Within PBEsol, K3RbLi4Te4 (I4mm) is found to have a calculated band gap of 2.42 eV. Within RS-DDH, a neutral Cs antisite on the Rb site in CsRbCd2P2 (P-3m1) (supercell of 24 atoms) is found to have a calculated widest gap in the density of states around E_F of 0.984 eV and a calculated E_gap (HOMO-LUMO) of 0.984 eV. The (11-20) facet of InGeTe2 (R-3m) (4.3 Å thin film) was studied in PBEsol, where its vacuum work function equals 4.34 eV. YTiF6 (Fm-3m) was studied in SevenNet-0 (machine-learned potential), where its formation energy equals -3.65 eV per atom. Within r2SCAN+D3(BJ), Pd10Sn2Te3Se (Amm2) is found to have a formation energy of -0.44 eV per atom. Within PBEsol+DMFT, LaRhNiSnAs (P4/nmm) is found to have a calculated band gap of 0.00 eV. A Mn substitutional on Rh in IrRh2Pt (P4/mmm) (substitution level 1/16) was studied in PET-OMat-S (machine-learned potential), where its energy of substitution equals -0.64 eV. The (101) facet of SrGaAlSe4 (P4/nbm) (9.6 Å thin film) was studied in PBEsol+D3, where its VBM depth below vacuum equals 5.57 eV. Within rev-vdW-DF2, the (110) facet of Ta4Mo5 (I4/mmm) (6.8 Å thin film) (remark: doubtful: it includes the strain energy of another functional's geometry) is found to have a γ_surf of 3.07 J m-2. Measurements on SrSeO4 (P21/c) find a volume of 14.52 Å³/atom (diffraction). Within PBEsol, SrSeO4 (Cmcm) is found to have a mean atomic volume of 15.7 Å³/atom. Within PBEsol, the (100) facet of BaZn2Al5 (Immm) (10.6 Å thin film) is found to have a N(E) within ~0.2 eV of E_F of 0.339 states/eV per atom. A film with its surfaces parallel to the (100) planes of YCo2BGe (≈7-Å-thick layer with the outermost Co substituted by Pt, indices in the ordered crystal's lattice basis) was studied in HSE12, where its vacuum work function equals 4.07 eV. Within HSE06, an Ag substitutional on Rh in Ru2RhAl3 (P4/mmm) (substitution level 1/4) is found to have an energy of substitution of 1.79 eV. In experiments on La3Ni4Ga2 (C2/m), the volume is 19.89 Å³/atom (diffraction). Within r2SCAN, La3Ni4Ga2 (C2/m) is found to have a mean atomic volume of 19.5 Å³/atom. Within HSE06, neutral interstitial Fe in LaFeSi3 (I4mm) (25-atom cell, chemical potentials of the pure elements) (remark: doubtful: it includes the strain energy of another functional's geometry) is found to have an E_f of 1.52 eV. Within vdW-DF2, NbCr2Se6 (C2/m) is found to have a calculated band gap of 0.00 eV. A Bi substitutional on S (site 1 of 3) in Cs2Ag2ZrS3Se (P1) (substitution level 1/12) was studied in r2SCAN, where its total spin magnetic moment of the cell equals 1 μB and its highest spin moment of any atom equals 0.325 μB. Within r2SCAN, Ga4Al2N3P3 (R3) is found to have an a-axis lattice constant of 6.031 Å, a c lattice constant of 17.45 Å, a mass density of 4.240 g/cm^3, a mean distance to the closest neighbouring atom of 2.065 Å and an average nearest-neighbor distance around P (CN = 4) of 2.272 Å. Within HSE06, a neutral Te monovacancy in a sheet of WSTe (supercell of 48 atoms) is found to have a calculated widest gap in the density of states around E_F of 1.402 eV and a calculated E_gap (HOMO-LUMO) of 1.402 eV. A neutral Au vacancy (site 4 of 5) in Pd3Au12In (P4/mmm) (32-atom cell, from the pure elements) was studied in PBEsol (remark: doubtful), where its E_f equals 1.04 eV. Within TM, an I substitutional on Te (3-fold site) in Mo3Te4 (R-3) (substitution level 1/16) is found to have an energy of substitution of -0.38 eV. Within r2SCAN, Ru7Rh2Pt5 (P3m1) is found to have a N(E) within ~0.4 eV of E_F of 1.158 states/eV per atom. Within r2SCAN+rVV10, Fe substituting for Mn in Sr2MnS2F2 (P-4m2) (1 in 4) is found to have an energy of substitution of 1.43 eV. Within PBEsol, the (101) facet of Pt2Ni3Al5 (P4/mmm) (8.7 Å thin film) is found to have a γ_surf of 2.25 J m-2.